First-principles data

formula & symmetry & system & functional & remark & result & observed \\
\hline
Pb6YTe7 & R-3, No. 148 & (3-1-21) face & r2SCAN+rVV10 & - & surface energy per unit area 0.36 J m⁻² & - \\
Ag25Bi3O18 & P-3, No. 147 & - & HSE06 & - & calculated lowest direct bandgap 1.17 eV; calculated Eg^SOC 1.09 eV & - \\
Ru2Nb3O10 & P4_2/mnm, No. 136 & neutral O vacancy & r2SCAN & - & total magnetic moment difference (cell with one vacancy minus perfect cell) 0.01 μB & - \\
NaSr4GaAs2Te3 & C2/c, No. 15 & (103) face & r2SCAN+rVV10 & - & surface energy per unit area 0.42 J m⁻² & - \\
Nd2O3 & Ia-3 & (110) surface & r2SCAN & - & r2SCAN energy change on adsorption of CH4 without dissociation -0.35 eV & - \\
Ti5C3O2 & R-3m, No. 166 & - & r2SCAN & - & volume per atom 10.1 Å^3/atom & - \\
Ni2GeSb & Pmmn, No. 59 & (012) face, slab: large & RPBE & - & energy of carbon adsorption with the revised Perdew–Burke–Ernzerhof (RPBE) functional 3.17 eV; RPBE adsorption energy of CH3 0.67 eV; E_ads(C) − E_ads(CH3) (RPBE) 2.50 eV & - \\
Ca2PdO3 & Immm, No. 71 & (101) face & r2SCAN & - & surface energy per unit area 1.03 J m⁻² & - \\
BaNd2S4 & Pnma & - & HSE06 & 4f levels left out & calculated energy gap 2.46 eV & - \\
CdSb2O6 & P4_2/mnm, No. 136 & (001) face & r2SCAN & - & surface energy per unit area 1.28 J m⁻² & - \\
MgPt2Ga & I4/mmm, No. 139 & (112) face & RPBE & - & energy of chlorine adsorption with the revised Perdew–Burke–Ernzerhof (RPBE) functional -0.63 eV & - \\
BiAlSnO6 & P4_2nm, No. 102 & - & r2SCAN+rVV10 & - & bulk modulus B0 198 GPa & - \\
NbSi2 & Fddd, No. 70 & - & r2SCAN & - & shear modulus 139 GPa; tensile modulus 333 GPa & NbSi2 (P6222): shear modulus 153.2 GPa (single crystal, resonant ultrasound spectroscopy), Young's modulus 362.8 GPa \\
Sc6Pd7Al16 & Fm-3m, No. 225 & - & r2SCAN & - & formation energy from the elements -0.69 eV atom⁻¹ & - \\
RaGeO3 & R-3m, No. 166 & - & r2SCAN & - & net spin moment 0.00 Bohr magnetons per atom & - \\
Cs3GeO2F3 & I4cm, No. 108 & - & HSE06 & - & net spin moment 0.00 Bohr magnetons per atom & - \\
CaSiTeO6 & P312, No. 149 & - & HSE06 & - & calculated energy gap 5.51 eV & - \\
Ti2Cr7FeAs6S2 & P-1, No. 2 & - & PBEsol & the magnetic order is undecided & net spin moment 0.09 Bohr magnetons per atom & - \\
Gd7Cu16MnO32 & P2, No. 3 & - & r2SCAN+U & - & density 7.26 g/cm3; E_hull (compound itself excluded from the hull) 35 meV atom⁻¹ & - \\
NaCaSb & P-62m, No. 189 & - & HSE06 & - & calculated lowest direct bandgap 1.51 eV; calculated Eg^SOC 1.38 eV & - \\
Hf2TiSnO8 & P2, No. 3 & (100) face, against: Si & band alignment (HSE06, as a correction to r2SCAN+rVV10) & about 0.3 eV less on a face of like energy & ΔEc vs Si (HSE06) 0.40 eV; lower of the electron and hole barrier heights from silicon calculated with HSE06 0.40 eV & - \\
Ag2ZnSiO4 & Pc & - & DD-r2SCANH with spin-orbit coupling & - & calculated energy gap 3.19 eV & - \\
La4Cu2Te3 & C2/m, No. 12 & (10-1) face & r2SCAN & - & surface energy per unit area 0.63 J m⁻² & - \\
K2MgBr4 & I4/mmm, No. 139 & - & r2SCAN & - & electronic contribution to the dielectric constant from r2SCAN 2.75 & - \\